{"compound": "SnH4", "space_group": "C2/c", "system": "at 8 GPa", "method": "DD-r2SCANH", "calculated minimum vertical band gap [eV]": 5.458}
{"compound": "trigonal PdAg2", "space_group": "No. 164", "system": "same cell size and shape as PdZn2", "method": "revTPSS", "DOS within ~0.2 eV of E_F [states/eV per atom]": 0.327, "average Fermi velocity [10⁵ m/s]": 8.819}
{"compound": "monoclinic Hf2InN2", "space_group": "No. 10", "method": "HSE06+D3(BJ)", "V/N [A^3/atom]": 15.7}
{"compound": "hexagonal V2Se3Te", "space_group": "No. 187", "system": "same cell size and shape as Mo2Se3Te", "method": "PBEsol+SOC", "calculated bandgap [eV]": 0.00}
{"compound": "monoclinic Ca4LaB3O10", "space_group": "No. 8", "system": "7.5 GPa", "method": "r2SCAN meta-GGA", "cell length a [Å]": 7.983, "unit-cell edge length b [Å]": 15.69, "unit-cell edge length c [Å]": 3.554, "density ρ [g/cc]": 3.742, "nearest-neighbor distance averaged over all atoms [Å]": 1.664, "min. Ca–1NN distance [Å]": 2.229, "measured": "Ca4LaB3O10 (Cm): a = 8.166, b = 16.076, c = 3.631 Å (295 K, powder XRD, on the paper's own axes)"}
{"compound": "tetragonal SrAg2SnSi", "space_group": "No. 107", "method": "GGA-PBEsol", "V/N [A^3/atom]": 22.1}
{"compound": "rhombohedral MoV2C2", "space_group": "No. 166", "method": "OFR2", "ΔH_f [eV atom⁻¹]": -0.37}
{"compound": "cubic Y6InBiO2", "space_group": "No. 225", "method": "DFT-LDA", "calculated bandgap [eV]": 0.00}
{"compound": "tetragonal cobalt aluminide", "space_group": "No. 123", "method": "MS0", "DOS within ~0.2 eV of E_F [states/eV per atom]": 0.360, "average Fermi velocity [10⁵ m/s]": 2.609}
{"compound": "monoclinic Cd3ZnO4", "space_group": "No. 6", "method": "MACE-MPA-0 (machine-learned potential)", "ΔH_f [eV atom⁻¹]": -1.23}
{"compound": "tetragonal ScAl4Sb4P", "space_group": "No. 82", "method": "GGA-PBEsol", "bulk modulus K [GPa]": 55}
{"compound": "tetragonal Zr2InAl", "space_group": "No. 123", "method": "r2SCAN meta-GGA", "V/N [A^3/atom]": 20.6}
{"compound": "B3N2P", "space_group": "I-4m2", "method": "GAM", "low-frequency dielectric constant": 9.6}
{"compound": "monoclinic Ti2CrMn2Fe", "space_group": "No. 12", "method": "r2SCAN meta-GGA", "remark": "doubtful", "DOS within ~0.2 eV of E_F [states/eV per atom]": 0.673, "spin polarisation near the Fermi level [%]": 9.84, "largest atomic spin magnetic moment [Bohr magnetons]": 2.524}
{"compound": "stannite copper zinc germanium sulfide", "space_group": "No. 121", "method": "GGA-PBEsol", "remark": "without LO-TO splitting", "highest-frequency Γ mode without LO–TO splitting [cm-1]": 368}
{"compound": "MgZr2Ge", "space_group": "P4/mmm", "method": "DFT-LDA", "DOS within ~0.2 eV of E_F [states/eV per atom]": 0.779, "average Fermi velocity [10⁵ m/s]": 3.961}
{"compound": "monoclinic AgMgBi", "space_group": "No. 12", "method": "GGA-PBEsol", "lowest zone-centre optic mode frequency (negative when imaginary) [cm-1]": 33.10}
{"compound": "CaMgAgY", "space_group": "F-43m", "system": "+3.6% uniaxial strain along [110], other dimensions held", "method": "GGA-PBEsol", "DOS within ~0.2 eV of E_F [states/eV per atom]": 0.767, "average Fermi velocity [10⁵ m/s]": 4.019, "strain energy [meV/atom]": 7.541, "σ (uniaxial, tension positive) [GPa]": 2.533}
{"compound": "tetragonal La2RhSe", "space_group": "No. 123", "method": "r2SCAN meta-GGA", "calculated bandgap [eV]": 0.00}
{"compound": "TaVCo2Sb2", "space_group": "P-4m2", "method": "GGA-PBEsol", "lowest zone-centre optic mode frequency (negative when imaginary) [cm-1]": 98.98}
{"compound": "tetragonal TiPd2", "space_group": "No. 139", "system": "+3% strain applied along the [100] axis", "method": "EAM (force field)", "remark": "without LO-TO splitting", "highest-frequency Γ mode without LO–TO splitting [cm-1]": 232}
{"compound": "orthorhombic Nb4AsP3", "space_group": "No. 25", "method": "r2SCAN meta-GGA", "ΔH_f [eV atom⁻¹]": -1.03}
{"compound": "rhombohedral TaHfMoP3", "space_group": "No. 146", "method": "r2SCAN+SOC", "ΔH_f [eV atom⁻¹]": -1.00}
{"compound": "PtAu", "space_group": "P4/mmm", "system": "3 + 3 superlattice", "method": "r2SCAN meta-GGA", "c-axis resistivity scaling figure of merit (ρ_0λ) [10⁻¹⁶ Ω m²]": 11.93}